{"formula": "Sr2Ru4Si3Ge", "sg": "Amm2", "case": "at 7.5 GPa", "xc": "MACE-MPA-0 (machine-learned potential)", "cell volume per atom [A^3/atom]": 17.6}
{"formula": "ordered AgGaS1.5Te0.5", "sg": "No. 5", "case": "-0.75% (010) biaxial strain", "xc": "OFR2", "cell volume per atom [A^3/atom]": 22.9}
{"formula": "stannite Ag2CdGeSe4", "sg": "No. 121", "xc": "r²SCAN", "cell volume per atom [A^3/atom]": 26.4}
{"formula": "bcc potassium metal", "xc": "AM05", "cell volume per atom [A^3/atom]": 74.0, "experimental value": "volume 75.62 Å³/atom (diffraction)"}